DFT results

TiO$_2$ (Fd$\bar{3}$m, #227) | PBEsol | cell volume per atom: 24 Å³/atom [lab value: TiO2 (P42/mnm): volume = 10.38 Å³/atom (diffraction)]
VW7N8 (P3m1), +0.75% uniaxial strain along [0001] | PET-MAD-S 1.6 (machine-learned potential) | cell volume per atom: 10 Å³/atom
LiRuIn2 (Fm-3m), +4.5% biaxial strain in the (110) plane | PBE | cell volume per atom: 19 Å³/atom [lab value: unstrained LiRuIn2 (Fm-3m): volume = 16.69 Å³/atom (diffraction)]
Co4B3 (C2/c) | PBE | cell volume per atom: 8 Å³/atom